DFT results

| Formula | Symmetry | Case | Theory | Remark | Theoretical minimum direct energy gap [eV] | experiment |
|---|---|---|---|---|---|---|
| YTaN2O | No. 42 | - | B3PW91 | - | 3.203 | YTaN2O (alloy, Pnma): band gap = 2.1 eV (diffuse reflectance) |
| ordered Ba0.25Ca0.75Te | No. 65 | - | PBEsol+D3(BJ) | - | 1.436 | - |
| scandium aluminum nitride (ScAl5N6) | No. 115 | - | HSE | - | 3.980 | - |
| tungsten hafnium zirconium oxide (WHfZrO6) | No. 149 | - | HISS | doubtful | 1.028 | - |
| SnCl3 | R-3 | - | HISS | - | 4.500 | - |
| chalcopyrite copper gallium ditelluride | - | under uniaxial strain of +1.5% in the [001] direction | GGA-PBEsol | - | 0.308 | unstrained CuGaTe2 (chalcopyrite, I-42d): band gap = 1.23 eV |
| MgSiSb2 | I-42d | - | HSE | - | 1.510 | - |
| cesium telluride (Cs2Te5) | No. 12 | - | HSE | - | 1.329 | - |
| ordered In0.5Ga0.5P | No. 65 | under 6 GPa pressure | PBEsol+D3 | - | 0.963 | In0.5Ga0.5P (alloy, F-43m) at ambient pressure: band gap = 1.9 eV (298 K, direct, random alloy (disordered Ga/In)) |
| AlBNP | No. 156 | under 15 GPa pressure | GGA-PBEsol | - | 1.526 | - |
| germanium disulphide (GeS2) | No. 33 | at the lattice parameters of SiS2 | HSE | - | 3.507 | - |
| strontium nitride hydride (Sr2NH) | No. 160 | at the lattice parameters of Ba2NH | HSE | - | 2.760 | - |
| ordered K0.5Na0.5BaBr3 | No. 146 | +1.5% (0001) biaxial strain | HISS | - | 6.081 | - |
| yttrium scandium aluminum nitride (YScAl2N4) | No. 12 | - | HSE | - | 2.847 | - |
| wurtzite boron monophosphide | - | under uniaxial strain of -1.2% in the [0001] direction | HSE | - | 3.593 | BP (F-43m): smallest direct gap = 4.25 eV (film, photo- and electroreflectance) |
| LaFBr2 | No. 194 | under uniaxial strain of -1.5% in the [11-20] direction | DSH | - | 6.450 | - |